DFT results

HfScRh2Cu2Si4 (space group C222) by PBEsol => heat of formation -0.75 eV/atom
Ti2NbSb (space group P4/mmm) by PBEsol+DMFT => largest long-lived d-shell local moment in the paramagnetic state 0.131 μB, largest instantaneous d-shell moment m<sub>inst</sub> 1.736 μB, quasiparticle mass enhancement factor m*/m<sub>b</sub> 1.169
CsCu<sub>4</sub>S<sub>3</sub> (cesium copper sulfide) (space group #123) by r²SCAN => V/N 18.9 Å³/atom
MgCu2SiSe4 (space group Pmn21), +2.4% uniaxial strain along [010] by r²SCAN (remark: without LO-TO splitting) => highest phonon wavenumber at q = 0 (without LO–TO splitting) 408 cm-1
LaAuSi (lanthanum gold silicide) (space group #51) by PBEsol (remark: without LO-TO splitting) => highest phonon wavenumber at q = 0 (without LO–TO splitting) 356 cm-1
Ca2ZnNi2 (space group Immm), +1.6% biaxial strain in the (100) plane by SevenNet-l3i5 (machine-learned potential) (remark: without LO-TO splitting) => highest phonon wavenumber at q = 0 (without LO–TO splitting) 218 cm-1
Mo6B2Ge (space group P312) by PBEsol => heat of formation 0.22 eV/atom
MgCdSeTe (space group #160), at 2 GPa by PET-OMat-S (machine-learned potential) => V/N 30.2 Å³/atom
chalcopyrite MgSiAs<sub>2</sub>, -1% equibiaxial strain in (110) by HSE06 => theoretical E<sub>g</sub>^dir 1.771 eV [measured: unstrained MgSiAs2 (I-42d): band gap = 1.83 eV]
TaNi<sub>2</sub>Ag intermetallic (space group #123) by vdW-DF2 => DOS near E<sub>F</sub> (about ±0.2 eV) 0.955 states/eV per atom, Fermi velocity averaged over the Fermi surface 2.478 10⁵ m/s
Zr<sub>3</sub>V<sub>2</sub>Zn intermetallic (space group #123) by PBEsol (remark: not the ground state; doubtful) => K<sub>0</sub> 122 GPa
TaNi<sub>5</sub> intermetallic (space group #65) by EAM (force field) => Hill shear modulus 89.13 GPa, Young's modulus (Voigt–Reuss–Hill average) 233.3 GPa, isotropic Poisson ratio (VRH) 0.309, longitudinal wave velocity of the polycrystalline aggregate 5.330 km/s, transverse elastic wave velocity in the polycrystal 2.802 km/s, θ<sub>D</sub> from elastic constants 412.5 K